First-principles data

Q: What does HSE give for monoclinic Hg3MgS2Te2 [Pm]?
A: The calculated lowest direct bandgap is 0.424 eV.

Task: estimate the GGA-PBEsol result for rhombohedral P3Sb [R3].
Answer: calculated lowest direct bandgap 0.666 eV

Q: What does RS-DDH give for orthorhombic KNa2P [Pmmn] (biaxial ε∥ = -0.75%, (001) plane)?
A: The calculated lowest direct bandgap is 1.081 eV.

Task: estimate the HSEsol result for NaBaHgSb [F-43m].
Answer: calculated lowest direct bandgap 1.292 eV

Q: What does RS-DDH+SOC give for monoclinic LaNaSe4Sr2 [P2/m]?
A: The calculated lowest direct bandgap is 2.542 eV.

Task: estimate the HSE result for half-Heusler BiCoZr.
Answer: calculated lowest direct bandgap 2.348 eV

Experiment gives unstrained LaSeF (P4/nmm) a band gap of 2.2 eV.
Q: What does r²SCAN give for tetragonal LaSeF (lanthanum fluoride selenide) [P4/nmm] (at the lattice parameters of YSeF)?
A: The calculated lowest direct bandgap is 1.010 eV.

Q: What does DSH give for orthorhombic AlAs4Ga2In [Amm2] (ε_[100] = -2%, uniaxial)?
A: The calculated lowest direct bandgap is 1.349 eV.